DFT results

[optB88-vdW] H8N2S2Sn4 (C2/c): electron effective mass m* = 0.74 m0
[HSE06] ordered GaP0.75As0.25 (I-42m), lattice parameters set to Ga4P3Sb values: calculated E_g (direct) = 1.924 eV, median of the energy distribution of optical transitions = 5.075 eV
[vdW-DF2] MnPt7 (Cmmm): density of states within about 0.2 eV of the Fermi energy = 1.179 states/eV per atom, spin polarisation of the electronic states near the Fermi level = 18.64 %, largest on-site spin moment = 3.812 μB
[r2SCAN] ZrTi2Si3 (I4/mmm): volume per atom = 17.2 Å³ per atom
[PET-MAD-S 1.6 (machine-learned potential)] CuFSSr (P4/nmm), -3.6% strain applied along the [001] axis: volume per atom = 16.6 Å³ per atom [observed: unstrained CuFSSr (P4/nmm): volume 16.94 Å³/atom (diffraction)]
[r2SCAN] As4BeGeSiZn (C2), C2 site ordering: volume per atom = 20.7 Å³ per atom
[r2SCAN] 2H-indium(III) arsenide: E_f = -0.39 eV per atom [observed: InAs (F-43m): formation enthalpy -58.6 kJ/mol (298 K)]
[PBEsol] AuH3K (I4/mmm): m_h* (harmonic average over directions) = 0.185 m0, shear modulus (VRH average) = 15.27 GPa, VRH Young's modulus = 37.16 GPa, elastic stiffness c11 = 41.25 GPa, elastic stiffness c12 = 9.63 GPa